β-HfB$_2$O$_5$ was studied in r²SCAN+D4, where its isotropic shear modulus equals 150 GPa, its isotropic Young's modulus equals 373 GPa, its isotropic Poisson's ratio equals 0.246, its elastic constant C11 equals 426 GPa, its elastic constant C12 equals 150 GPa and its elastic constant C13 equals 115 GPa.

dioptase (CuSiO$_3$·H$_2$O) was studied in vdW-DF2, where its isotropic shear modulus equals 36.0 GPa, its isotropic Young's modulus equals 94.7 GPa, its isotropic Poisson's ratio equals 0.314, its elastic constant C11 equals 133 GPa, its elastic constant C12 equals 63.2 GPa and its elastic constant C13 equals 56.1 GPa.

body-centered cubic vanadium was studied in vdW-DF2, where its isotropic shear modulus equals 21.3 GPa, its isotropic Young's modulus equals 61.2 GPa, its isotropic Poisson's ratio equals 0.439, its elastic constant C11 equals 235 GPa, its elastic constant C12 equals 134 GPa and its elastic constant C13 equals 134 GPa. In the lab, it shows a shear modulus of 48.1 GPa (bcc, polycrystal), a Young's modulus of 128 GPa (293 K), a Poisson's ratio of 0.363 (bcc), a C11 of 228.7 GPa (cubic, single crystal, 300 K) and a C12 of 119 GPa (bcc).

orthorhombic potassium cyanide (KCN) [Pmmn] was studied in vdW-DF2, where its isotropic shear modulus equals 6.03 GPa, its isotropic Young's modulus equals 16.3 GPa and its isotropic Poisson's ratio equals 0.351.

Within BLYP, cubic copper (Cu) [Fm-3m] is found to have an isotropic shear modulus of 36.8 GPa, an isotropic Young's modulus of 99.9 GPa, an isotropic Poisson's ratio of 0.356, an elastic constant C11 of 144 GPa, an elastic constant C12 of 102 GPa and an elastic constant C13 of 102 GPa. Experimentally, it has a shear modulus of 48 GPa (bulk), a Young's modulus of 120 GPa (fcc), a Poisson's ratio of 0.34 (fcc, 293 K), a C11 of 168 GPa (single crystal, 300 K) and a C12 of 121 GPa (fcc, single crystal, 298 K).

rutile MnF2 [P42/mnm] was studied in AM05, where its isotropic shear modulus equals 28.1 GPa, its isotropic Young's modulus equals 76.1 GPa, its isotropic Poisson's ratio equals 0.355, its elastic constant C11 equals 101 GPa, its elastic constant C12 equals 77.8 GPa and its elastic constant C13 equals 71.7 GPa. Experimentally, MnF2 (P42/mnm) has a shear modulus of 30 GPa (single crystal, Voigt-Reuss-Hill average of measured single-crystal constants), a Poisson's ratio of 0.343 (rutile, 298 K, Hill average from single-crystal elastic constants, resonance), a C11 of 101.9 GPa (295 K, average of earlier room-temperature measurements), a C12 of 79.7 GPa (295 K, average of earlier room-temperature measurements) and a C13 of 70.7 GPa (rutile, single crystal, 300 K, ultrasonic velocity).

manganese metasilicate clinopyroxene was studied in SCAN, where its isotropic shear modulus equals 47.2 GPa, its isotropic Young's modulus equals 121 GPa, its isotropic Poisson's ratio equals 0.284, its elastic constant C11 equals 199 GPa, its elastic constant C12 equals 87.7 GPa and its elastic constant C13 equals 90.0 GPa.

MnAl2O4 spinel [Fd-3m] was studied in PBE+U, where its isotropic shear modulus equals 78.9 GPa, its isotropic Young's modulus equals 206 GPa, its isotropic Poisson's ratio equals 0.307, its elastic constant C11 equals 244 GPa, its elastic constant C12 equals 144 GPa and its elastic constant C13 equals 144 GPa. As measured, it has a shear modulus of 88.7 GPa (single crystal, Brillouin scattering), a C11 of 271.3 GPa (single crystal, Brillouin scattering) and a C12 of 164.8 GPa (single crystal, Brillouin scattering).

Within rev-vdW-DF2, half-Heusler titanium nickel tin is found to have an isotropic shear modulus of 69.6 GPa, an isotropic Young's modulus of 177 GPa, an isotropic Poisson's ratio of 0.273, an elastic constant C11 of 228 GPa, an elastic constant C12 of 80.6 GPa and an elastic constant C13 of 80.6 GPa. Measurements on it find a shear modulus of 67.5 GPa (half-Heusler, isotropic polycrystal, printed as c44, RUS), a Young's modulus of 171.6 GPa and a Poisson's ratio of 0.271 (half-Heusler, polycrystal, RUS).

cubic Mn$_3$Al$_2$Si$_3$O$_{12}$ [Ia-3d] was studied in revPBE, where its isotropic shear modulus equals 76.6 GPa, its isotropic Young's modulus equals 196 GPa, its isotropic Poisson's ratio equals 0.280, its elastic constant C11 equals 254 GPa, its elastic constant C12 equals 96.2 GPa and its elastic constant C13 equals 96.2 GPa. As measured, it has a shear modulus of 96.3 GPa (spessartite, garnet, single crystal, 298 K, 95 mol% spessartite), a Poisson's ratio of 0.274 (garnet, single crystal, 298 K, Hill average of single-crystal constants, resonance), a C11 of 309.5 GPa (spessartite, garnet, single crystal, 298 K, 95 mol% spessartite) and a C12 of 113.5 GPa (spessartite, garnet, single crystal, 298 K, 95 mol% spessartite).

Within PBEsol, cubic sodium chlorate (NaClO$_3$) [P2$_1$3] is found to have an isotropic shear modulus of 13.9 GPa, an isotropic Young's modulus of 35.5 GPa, an isotropic Poisson's ratio of 0.273, an elastic constant C11 of 49.8 GPa, an elastic constant C12 of 14.2 GPa and an elastic constant C13 of 14.2 GPa. Measurements on it find a shear modulus of 13.56 GPa (cubic, 298 K, Hill average of single-crystal constants, resonance), a Poisson's ratio of 0.271 (cubic, 298 K, Hill average of single-crystal constants, ultrasonic pulse), a C11 of 50.9 GPa (cubic, single crystal) and a C12 of 13.9 GPa (single crystal, 299 K).

Within revPBE, chalcopyrite copper indium telluride is found to have an isotropic shear modulus of 18.8 GPa, an isotropic Young's modulus of 48.5 GPa, an isotropic Poisson's ratio of 0.289, an elastic constant C11 of 54.2 GPa, an elastic constant C12 of 30.8 GPa and an elastic constant C13 of 30.1 GPa. In the lab, CuInTe2 (I-42d) shows a Young's modulus of 64 GPa (chalcopyrite, ultrasound) and a Poisson's ratio of 0.313.

Within BEEF-vdW, cubic europium titanate (EuTiO$_3$) [Pm-3m] is found to have an isotropic shear modulus of 101 GPa, an isotropic Young's modulus of 253 GPa, an isotropic Poisson's ratio of 0.254, an elastic constant C11 of 312 GPa, an elastic constant C12 of 101 GPa and an elastic constant C13 of 101 GPa. When it is measured, the Young's modulus is 280 GPa (from the resonant ultrasound elastic moduli of Li et al.), the C11 is 307.2 GPa (cubic perovskite, single crystal, 288 K, resonant ultrasound spectroscopy) and the C12 is 107.1 GPa (at 288 K, by resonant ultrasound spectroscopy, on a single crystal).

H-phase Ti$_2$CS was studied in r²SCAN+rVV10, where its isotropic shear modulus equals 144 GPa, its isotropic Young's modulus equals 346 GPa, its isotropic Poisson's ratio equals 0.202, its elastic constant C11 equals 358 GPa, its elastic constant C12 equals 104 GPa and its elastic constant C13 equals 108 GPa. Experimentally, it has a shear modulus of 125 GPa (211 MAX phase), a Young's modulus of 293 GPa (polycrystal, sound velocity) and a Poisson's ratio of 0.16 (ultrasonic pulse-echo sound velocities).

tetragonal CsPb$_2$Br$_5$ [I4/mcm] was studied in MS2, where its isotropic shear modulus equals 8.69 GPa, its isotropic Young's modulus equals 21.8 GPa, its isotropic Poisson's ratio equals 0.251, its elastic constant C11 equals 32.8 GPa, its elastic constant C12 equals 19.1 GPa and its elastic constant C13 equals 7.8 GPa.

Within optB86b-vdW, orthorhombic samarium aluminate (SmAlO$_3$) [Pnma] is found to have an isotropic shear modulus of 117 GPa, an isotropic Young's modulus of 292 GPa, an isotropic Poisson's ratio of 0.244, an elastic constant C11 of 297 GPa, an elastic constant C12 of 104 GPa and an elastic constant C13 of 113 GPa. Experiment gives it a shear modulus of 123 GPa (perovskite, isotropic aggregate value).

Within r²SCAN0, scheelite calcium tungstate is found to have an isotropic shear modulus of 40.2 GPa, an isotropic Young's modulus of 104 GPa, an isotropic Poisson's ratio of 0.299, an elastic constant C11 of 158 GPa, an elastic constant C12 of 68.3 GPa and an elastic constant C13 of 48.1 GPa. Experiment gives it a shear modulus of 37.23 GPa (tetragonal, 293 K, Hill average of single-crystal elastic constants), a Young's modulus of 96 GPa, a Poisson's ratio of 0.293 (tetragonal, 295 K, Hill average of measured adiabatic single-crystal elastic constants), a C11 of 143 GPa (single crystal, 293 K), a C12 of 65.9 GPa (4.2 K, ultrasound velocities) and a C13 of 50.4 GPa (single crystal, 293 K).

Within LDA, alpha-hafnium is found to have an isotropic shear modulus of 53.5 GPa, an isotropic Young's modulus of 140 GPa, an isotropic Poisson's ratio of 0.307, an elastic constant C11 of 193 GPa, an elastic constant C12 of 78.8 GPa and an elastic constant C13 of 81.7 GPa. When it is measured, the shear modulus is 55.8 GPa (polycrystal average from elastic constants), the Young's modulus is 141 GPa (293 K), the Poisson's ratio is 0.281 (single crystal, Hill average of measured single-crystal constants), the C11 is 181 GPa (hexagonal, single crystal, 298 K), the C12 is 74.7 GPa (hcp, single crystal, 73 K, contains 4.1 mass% Zr) and the C13 is 66.1 GPa (α, hcp, single crystal, 298 K, adiabatic).

Within r²SCAN+D4, MgIn2S4 [Imma] is found to have an isotropic shear modulus of 29.2 GPa, an isotropic Young's modulus of 77.7 GPa and an isotropic Poisson's ratio of 0.330.

rhombohedral thallium arsenic selenide (Tl$_3$AsSe$_3$) [R3m] was studied in rVV10, where its isotropic shear modulus equals 6.16 GPa, its isotropic Young's modulus equals 17.0 GPa, its isotropic Poisson's ratio equals 0.383, its elastic constant C11 equals 31.4 GPa, its elastic constant C12 equals 19.3 GPa and its elastic constant C13 equals 21.3 GPa. Measurements on it find a C11 of 33.9 GPa (acoustic velocity).

Within MS2, Bi2Ge3O9 [P63/m] is found to have an isotropic shear modulus of 32.6 GPa, an isotropic Young's modulus of 79.9 GPa, an isotropic Poisson's ratio of 0.225, an elastic constant C11 of 106 GPa, an elastic constant C12 of 17.0 GPa and an elastic constant C13 of 29.9 GPa.

gamma-germanium nitride was studied in revPBE, where its isotropic shear modulus equals 153 GPa, its isotropic Young's modulus equals 367 GPa, its isotropic Poisson's ratio equals 0.199, its elastic constant C11 equals 333 GPa, its elastic constant C12 equals 138 GPa and its elastic constant C13 equals 138 GPa. Experimentally, it has a shear modulus of 188 GPa (laser ultrasonics).

Within r²SCAN, Ca(OH)2 [P-3m1] is found to have an isotropic shear modulus of 22.8 GPa, an isotropic Young's modulus of 57.1 GPa, an isotropic Poisson's ratio of 0.249, an elastic constant C11 of 109 GPa, an elastic constant C12 of 34.7 GPa and an elastic constant C13 of 12.1 GPa. When it is measured, the shear modulus is 20.9 GPa (single crystal, Brillouin scattering), the Young's modulus is 52.2 GPa (single crystal, Brillouin scattering), the Poisson's ratio is 0.23 (single crystal, Brillouin scattering), the C11 is 102 GPa (single crystal, Brillouin scattering), the C12 is 36.18 GPa (portlandite) and the C13 is 8.9 GPa (single crystal, Brillouin scattering).

monoclinic zinc tungstate was studied in vdW-DF3-opt2, where its isotropic shear modulus equals 53.9 GPa, its isotropic Young's modulus equals 145 GPa, its isotropic Poisson's ratio equals 0.342, its elastic constant C11 equals 224 GPa, its elastic constant C12 equals 108 GPa and its elastic constant C13 equals 118 GPa.